## rock-salt LiCl in Fm-3m
PBE+D3 results
compression modulus: 37 GPa
experimental value: bulk modulus 31.68 GPa (rock salt, 295 K, adiabatic, ultrasonic pulse)

## smithsonite (ZnCO$_{3}$) in R$\bar{3}$c, rhombohedral
PET-MAD, Reuss's bound at 300 K, on a structure that the potential relaxed and DFT didn't results
compression modulus: 116 GPa
experimental value: bulk modulus 124 GPa

## CsTi$_{3}$Bi$_{5}$ in P6/mmm, hexagonal
vdW-DF-cx results
compression modulus: 31 GPa

## YB6 in Pm-3m
BLYP results
compression modulus: 165 GPa
experimental value: bulk modulus 165.9 GPa (cubic CaB6-type, 300 K, synchrotron X-ray diffraction in diamond anvil cell)

## BaMnF4 in Cmc21
optB88-vdW results
compression modulus: 55 GPa

## siderite (FeCO$_{3}$)
AM05 results
compression modulus: 117 GPa
experimental value: bulk modulus 117 GPa (siderite, 300 K)

## ordered chalcopyrite ZnSnP$_{2}$
rev-vdW-DF2 results
compression modulus: 67 GPa
experimental value: bulk modulus 69.4 GPa (chalcopyrite, 298 K)

## alpha-WB in I4$_{1}$/amd, tetragonal
r²SCANh results
compression modulus: 372 GPa
experimental value: bulk modulus 381 GPa (powder, radial X-ray diffraction in a diamond anvil cell to 36 GPa)

## chalcopyrite ZnSiP2 in I-42d
BEEF-vdW results
compression modulus: 84 GPa
experimental value: bulk modulus 97.5 GPa (powder)

## Ta$_{4}$AlC$_{3}$ in P6$_{3}$/mmc, hexagonal
r²SCAN+D3 results
compression modulus: 258 GPa
experimental value: bulk modulus 260 GPa

## zinc-blende GaP in F$\bar{4}$3m, cubic
OFR2 results
compression modulus: 90 GPa
experimental value: bulk modulus 88.7 GPa (zincblende)

## cubic RbBH$_{4}$ in F$\bar{4}$3m, cubic
r²SCAN+D3 results
compression modulus: 16 GPa
experimental value: RbBH4 (Fm-3m): bulk modulus 14.5 GPa